{"compound": "Al1 Fe3 H1", "space_group": "Pm-3m, No. 221", "method": "PET-OMat-S (machine-learned potential)", "volume [Å³/atom]": 10}
{"compound": "Co1 Cu1 Nb1", "space_group": "Imma, No. 74", "system": "+1.2% uniaxial strain along [001]", "method": "SevenNet-0 (machine-learned potential)", "volume [Å³/atom]": 13}
{"compound": "Cr1 Mo4 Ni1 P6", "space_group": "C2/m, No. 12", "method": "DFT (PBE)", "volume [Å³/atom]": 14}
{"compound": "O4 Sb1 Sc1", "space_group": "Cmmm, No. 65", "method": "DFT (PBE)", "volume [Å³/atom]": 12}
{"compound": "Na1 Pb1", "space_group": "Pm-3m, No. 221", "method": "DFT (PBE)", "volume [Å³/atom]": 29, "experiment": "Na1 Pb1 (I41/acd): volume = 31.04 Å³/atom (diffraction)"}
{"compound": "Al3P2As", "space_group": "P3m1", "system": "-0.8% biaxial strain in the (0001) plane", "method": "GFN1-xTB (tight binding)", "volume [Å³/atom]": 21}
{"compound": "Cd3ZnS2Se2", "space_group": "I4/mmm", "method": "PET-OMAD-S (machine-learned potential)", "volume [Å³/atom]": 20}
{"compound": "Cr3 N6 Nb2 W1", "space_group": "Cmmm, No. 65", "method": "PET-OMat-S (machine-learned potential)", "volume [Å³/atom]": 10}
{"compound": "NiFe", "space_group": "Pm-3m", "system": "at 5 GPa", "method": "revPBE", "volume [Å³/atom]": 12, "experiment": "NiFe (P4/mmm) at ambient pressure: volume = 11.49 Å³/atom (diffraction)"}
{"compound": "Mo2 S8 V1 W1", "space_group": "Pmm2, No. 25", "system": "+3% biaxial strain in the (001) plane", "method": "GFN1-xTB (tight binding)", "volume [Å³/atom]": 18}
{"compound": "Cu1 O2 Sn1", "space_group": "P4mm, No. 99", "system": "+3% uniaxial strain along [100]", "method": "PBE+D3(BJ)", "volume [Å³/atom]": 15}
{"compound": "Mo1 S2 Se2 W1", "space_group": "Cm, No. 8", "system": "+1% biaxial strain in the (100) plane", "method": "GFN1-xTB (tight binding)", "volume [Å³/atom]": 19}